First-principles data

compound & symmetry & system & functional & remark & result & experiment \\
\hline
tetragonal ZnCN$_{2}$ & I$\bar{4}$2d & - & AM05 & - & calculated widest gap near the Fermi level 3.626 eV; calculated gap between filled and empty levels 3.626 eV & band gap 4.32 eV (indirect gap) \\
orthorhombic RbO$_{2}$Cl & Cmcm & - & BLYP & - & calculated band gap 2.66 eV & - \\
rhombohedral K$_{3}$LaBr$_{6}$ & R$\bar{3}$ & (11$\bar{2}$0) surface plane, 4.1 Å film & rev-vdW-DF2 & - & ionization energy 5.95 eV & - \\
IrPt$_{2}$ & - & (10$\bar{1}$0)-cut slab, about 12 Å thick ({211} on the underlying cubic axes), with Ni for the outermost Pt & HSE & - & density of states within about 0.2 eV of the Fermi level 0.676 states/eV per atom; spin polarisation near the Fermi level 1.03 %; largest spin moment on one atom 1.461 μB & - \\
trigonal Al$_{2}$WO$_{6}$ & P$\bar{3}$1m & Va$_\text{Al}$ (q = 0) defect, 27-atom cell & HSE & - & calculated widest gap near the Fermi level 1.177 eV; calculated gap between filled and empty levels 0.681 eV; net spin moment of the cell 3 μB; largest spin moment on one atom 0.499 μB & - \\
orthorhombic K$_{2}$TlPO$_{4}$ & Imm2 & - & MACE-MPA-0 (machine-learned potential) & - & lowest optical phonon at the zone centre (negative if imaginary) 37.58 cm⁻¹ & - \\
orthorhombic Ag$_{3}$NbSe$_{2}$Te$_{2}$ & Cmm2 & Ag$_\text{Nb}$ (q = 0) defect, 32-atom cell, from the pure elements & GGA-PBEsol & doubtful & formation energy 4.32 eV & - \\
L12 TiAl$_{3}$ & Pm$\bar{3}$m & (111) surface plane, 4.6 Å film & MS-PBEl & doubtful: it includes the strain energy of another functional's geometry & surface energy 1.27 J/m² & - \\
orthorhombic In$_{2}$S$_{3}$ & Pbam & 2D sheet, 1 layer & r2SCAN+D3(BJ)-ATM & doubtful & electron effective mass 0.61 electron masses & - \\
rhombohedral LaMn$_{4}$Se$_{8}$ & R$\bar{3}$m & Va$_\text{Se}$ (q = 0) defect (site 2 of 2), 26-atom cell & PBEsol+DMFT & doubtful: the cells may differ in a second way, such as a distortion that only some of them made, so their differences needn't come from the stated change & largest lasting moment of a d shell in the paramagnet 4.210 μB; largest instantaneous moment of a d shell 4.283 μB & - \\
orthorhombic Ba$_{2}$PbF$_{6}$ & Immm & (100) surface plane, 4.3 Å film & HSE & - & calculated smallest direct gap 6.418 eV & - \\
cubic TaVFe$_{4}$ & F$\bar{4}$3m & - & r²SCAN & - & lattice constant a 6.778 Å & - \\
AlCl3 & - & Pb substituting for Al in a sheet, 1 in 8 & r²SCAN & - & electron affinity 6.71 eV & - \\
trigonal MgZn$_{3}$SSe$_{3}$ & P3m1 & - & LDA & doubtful: it includes the strain energy of another functional's geometry & formation energy -0.82 eV per atom & - \\
PtPdTe$_{3}$S & - & Cu$_\text{Pt}$ defect in a sheet, 1 in 4 & r2SCAN+rVV10 & - & lattice constant a 3.903 Å; height between the outermost atoms 7.936 Å; mean distance from the doped site to its 6 nearest neighbours 2.682 Å; change in area per atom -0.822 % & - \\
rhombohedral Mo$_{4}$CoGaSe$_{2}$S$_{6}$ & R3m & - & GGA-PBEsol & - & volume 17.5 Å³ per atom & - \\